{"compound": "S2Se2Te3Y4", "space_group": "C2, no. 5", "method": "PBEsol", "formation energy [eV/atom]": -1.66}
{"compound": "AuCs3K2Sb2", "space_group": "R-3m, no. 166", "method": "WC", "calculated smallest direct gap [eV]": 1.356}
{"compound": "ThO2", "space_group": "Fm-3m", "system": "-2.25% uniaxial strain along [111]", "method": "r²SCAN", "calculated band gap [eV]": 4.91, "observed": "unstrained ThO2 (fluorite, Fm-3m): band gap 6.0 eV"}
{"compound": "MgNa2Se4Zr", "space_group": "P2/m, no. 10", "system": "+1% biaxial strain parallel to (010)", "method": "r²SCAN", "lowest optical phonon at the zone centre (negative if imaginary) [cm⁻¹]": 60.46}
{"compound": "CdF4Tl2", "space_group": "I4/mmm, no. 139", "method": "EV93", "mean electron effective mass [m_e]": 0.59}
{"compound": "InGa4PAs4", "space_group": "R3m", "system": "-0.75% biaxial strain in the (0001) plane", "method": "PBEsol", "lowest optical phonon at the zone centre (negative if imaginary) [cm⁻¹]": 36.53}
{"compound": "KAuSe2", "space_group": "P4/mbm", "method": "HSE06", "formation energy [eV/atom]": -0.64}
{"compound": "MoN6Ta5", "space_group": "P-6, no. 174", "method": "HSE06", "remark": "doubtful", "density of states within about 0.4 eV of the Fermi level [states/eV per atom]": 0.217}
{"compound": "Hg3Se5TeZn3", "space_group": "P3m1, no. 156", "method": "r²SCAN", "formation energy [eV/atom]": -0.47}
{"compound": "B20 AlPd", "method": "r²SCAN+rVV10", "density of states within about 0.2 eV of the Fermi level [states/eV per atom]": 0.254}
{"compound": "ilmenite-type O3SnZn", "space_group": "R-3, no. 148", "method": "r²SCAN-L", "volume [Å³/atom]": 11.6}
{"compound": "SrAl2S4", "space_group": "I422", "method": "RS-DDH", "calculated smallest direct gap [eV]": 5.648}
{"compound": "Ca3O8Ta2", "space_group": "R-3m, no. 166", "method": "MS-B86bl", "formation energy [eV/atom]": -2.84}
{"compound": "Br2Cl2CsInRb2", "space_group": "P2/m, no. 10", "method": "LDA", "remark": "doubtful: the cell and its end members may not have kept one structure", "energy of mixing from CsRb2InBr4 and CsRb2InCl4 in the P2/m structure [meV/atom]": 18.51}
{"compound": "AlCr2Mn3", "space_group": "P4/mmm, no. 123", "system": "biaxially strained by +3% in the (001) plane, cell otherwise fixed", "method": "MS-B86bl", "density of states within about 0.2 eV of the Fermi level [states/eV per atom]": 0.450, "energy relative to the unstrained cell [meV/atom]": 30.26, "mean in-plane stress, positive in tension [GPa]": 13.98}
{"compound": "CaH6IrLi", "space_group": "F-43m, no. 216", "method": "r²SCAN", "remark": "without LO-TO splitting", "highest zone-center phonon frequency [cm-1]": 2115}
{"compound": "AsClSe", "space_group": "P3m1, no. 156", "system": "-1.5% biaxial strain parallel to (0001)", "method": "LDA", "lowest optical phonon at the zone centre (negative if imaginary) [cm⁻¹]": 125.1}
{"compound": "Ag2In2SSe3", "space_group": "C2, no. 5", "method": "PBEsol", "shear modulus (Hill average) [GPa]": 14.73, "Young's modulus (Hill average) [GPa]": 40.44, "highest zone-centre vibration of the computed cell [cm⁻¹]": 294.6, "energy of mixing from AgInSe2 and AgInS2 in the I-42d structure [meV/atom]": 1.256, "Poisson's ratio (Hill average)": 0.373, "longitudinal speed of sound in a polycrystal [km/s]": 3.592}
{"compound": "Nb3V3AlSn", "space_group": "R3", "method": "OFR2", "density of states within about 0.2 eV of the Fermi level [states/eV per atom]": 1.404}
{"compound": "HfZrGe2O8", "space_group": "I-4m2", "system": "+1.6% biaxial strain in the (100) plane, other dimensions held", "method": "r²SCAN+D3(BJ)", "calculated band gap [eV]": 4.81}
{"compound": "Be2CdS2Se", "space_group": "Imm2, no. 44", "system": "under uniaxial strain of +0.8% in the [100] direction", "method": "r²SCAN", "remark": "without LO-TO splitting", "highest zone-center phonon frequency [cm-1]": 558}
{"compound": "Ba2C4CaCdO12", "space_group": "Pm, no. 6", "method": "PBEsol+D3(BJ)", "calculated smallest direct gap [eV]": 3.541}
{"compound": "Hf2SeTe5Zr", "space_group": "P3m1, no. 156", "system": "under 4 GPa pressure", "method": "rVV10", "lowest optical phonon at the zone centre (negative if imaginary) [cm⁻¹]": 27.01}
{"compound": "HfIrRuTl", "space_group": "F-43m, no. 216", "method": "WC", "formation energy [eV/atom]": -0.30}
{"compound": "Zr3TiO8", "space_group": "P-43m", "system": "-1.6% biaxial strain in the (001) plane", "method": "r²SCAN", "volume [Å³/atom]": 10.7}
{"compound": "HfO4Sn", "space_group": "C2/c, no. 15", "method": "r²SCAN", "static dielectric constant": 21.1}
{"compound": "Mg2TiO4", "space_group": "Pbam", "method": "HSE06", "calculated band gap [eV]": 4.26}
{"compound": "P3PbSbSn2Zn", "space_group": "P1, no. 1", "system": "-0.5% biaxial strain parallel to (100)", "method": "HSE06", "calculated smallest direct gap [eV]": 1.103}
{"compound": "As2BiIn4N", "space_group": "P3m1, no. 156", "method": "PBEsol", "remark": "without LO-TO splitting", "highest zone-center phonon frequency [cm-1]": 480}
{"compound": "InTa3", "space_group": "P4/mmm, no. 123", "method": "mBEEF", "density of states within about 0.2 eV of the Fermi level [states/eV per atom]": 0.525, "mean Fermi velocity [10⁵ m/s]": 3.735}
{"compound": "AuLaO2", "space_group": "R-3m", "system": "on the lattice of AgLaO2", "method": "r²SCAN", "mean distance to the nearest neighbour [Å]": 2.130, "mean distance from the Au site to its 2 nearest neighbours [Å]": 2.025}
{"compound": "O6SrV2", "space_group": "C2/m, no. 12", "method": "PBEsol", "static dielectric constant": 11.3}